Calculated properties

| formula | space group | case | method | result | measured |
|---|---|---|---|---|---|
| Pb4SSe4Sr | Immm | - | HSE06 | longitudinal wave speed c_L in a polycrystal 3.502 km s⁻¹; speed of sound (shear waves, polycrystal) 1.981 km s⁻¹; elastic Debye temperature θ_D 213.2 K | - |
| WC-type niobium nitride | P-6m2 | -2% [11-20] uniaxial strain | r2SCAN | lattice constant a 2.952 angstrom; lattice parameter c 2.883 angstrom; density 8.269 g/cc; average distance from each atom to its closest neighbor 2.217 angstrom; minimum first-shell distance around Nb 2.217 angstrom; maximum distance from Nb to its first-shell neighbors 2.237 angstrom | unstrained NbN (P-6m2): a = 2.94, c = 2.79 Å (diffraction); unstrained NbN (hexagonal): density 8.43 g/cm³ |